| crystal | space group | system | functional | remark | volume [A^3/atom] | experimental value |
|---|---|---|---|---|---|---|
| ordered Si₀.₅Sn₀.₅ | #194 | - | optB88-vdW | - | 24 | - |
| CoO | #160 | -3% isotropic strain within the (0001) plane | DFT-PBEsol | - | 10 | unstrained CoO (Fm-3m): volume 9.68 Å³/atom (diffraction) |
| quartz-type GeO₂ | - | - | DFT-PBE | - | 14 | volume 13.53 Å³/atom (diffraction) |
| ordered Sn₀.₄Si₀.₆ | #44 | -1% isotropic strain within the (100) plane | MACE-MPA-0 (machine-learned potential) | - | 26 | - |
| ordered Ba₀.₅Sr₀.₅TiO₃ | #107 | -2.4% isotropic strain within the (001) plane | DFT-PBE | - | 13 | - |
| Ba₂ZnO₃ | #15 | - | MACE-MPA-0 (machine-learned potential) | - | 18 | volume 17.36 Å³/atom (diffraction) |
| Ti₈C₅ | #166 | - | GFN1-xTB (tight binding) | - | 12 | - |
| FeAu₂Ni | #123 | - | EAM (force field) | - | 14 | - |
| Ca₄CI₄ | #139 | - | r²SCAN+D3(BJ) | - | 29 | - |
| ordered Mg₀.₅Cd₀.₂₅Zn₀.₂₅O | #6 | - | SevenNet-l3i5 (machine-learned potential) | - | 13 | - |
| ordered Mg₀.₅Cd₀.₅WO₃ | #146 | - | DFT-PBE | - | 12 | - |
| clinopyroxene CoGeO₃ | - | treated as non-magnetic | DFT-r2SCAN | - | 10 | CoGeO3 (C2/c): volume 11.11 Å³/atom (diffraction) |
| HfS₂O₆ | #205 | - | MACE-MPA-0 (machine-learned potential) | - | 17 | - |
| P2Te3 | P21/c | - | PBE+D3(BJ) | - | 28 | - |
| beta-Sn3N4 | P63/m | - | PBE+D3(BJ) | - | 17 | - |
| V2O5 | I4/mmm | - | DFT-PBE | - | 16 | V2O5 (Pmmn): volume 12.91 Å³/atom (diffraction) |
| ordered Sn₀.₆₂₅Si₀.₃₇₅ | #1 | -2.4% isotropic strain within the (001) plane | DFT-PBEsol | - | 25 | - |
| WP2 | C2/m | - | DFT-r2SCAN | - | 15 | volume 14.60 Å³/atom (diffraction) |
| Pb₂ZnS₂Te | #107 | at 4.5 GPa | DFT (LDA) | - | 25 | - |
| alpha-Sr₂VO₄ | #139 | -1.5% isotropic strain within the (110) plane | DFT-r2SCAN | - | 13 | unstrained Sr2VO4 (I4/mmm): volume 13.22 Å³/atom (diffraction) |
| TaCrCN | Pmm2 | at 4 GPa | revPBE | doubtful | 10 | - |
| ordered Hf₀.₅Zr₀.₅O₂ | #65 | - | MACE-MPA-0 (machine-learned potential) | - | 13 | - |
| orthorhombic Sr₂Si | - | +0.75% isotropic strain within the (010) plane | PET-MAD-S 1.6 (machine-learned potential) | - | 34 | unstrained Sr2Si (Pnma): volume 33.35 Å³/atom (diffraction) |
| MoAl₃ | #139 | uniaxial [110] strain of -0.8% | EAM (force field) | doubtful: it relaxed to a cell whose proportions differ from the given one's by over 8% | 17 | unstrained MoAl3 (Cm): volume 15.11 Å³/atom (diffraction) |
| Ru₂RhNiAl₄ | #166 | uniaxial [0001] strain of -1% | PW91 | - | 13 | - |
| ZnSbAsO | P4/nmm | - | DFT-r2SCAN | - | 17 | - |
| ZrNbRu2Si2 | Pm | - | PET-MAD-S 1.6 (machine-learned potential) | - | 15 | - |
| Ga₃Al₃As₅Sb | #156 | +1.5% isotropic strain within the (101̄0) plane | SevenNet-l3i5 (machine-learned potential) | - | 25 | - |
| Ag₅CdAl₂ | #25 | - | PET-OMAD-S (machine-learned potential) | - | 17 | - |
| SmFe₂Ni | #166 | - | DFT-PBE | - | 16 | - |
| SiC | P3m1 | at 1.5 GPa | EDIP (force field) | - | 10 | SiC (R3m) at ambient pressure: volume 10.33 Å³/atom (diffraction) |
| Zr₂NbSiO₈ | #65 | - | DFT-PBE | - | 11 | - |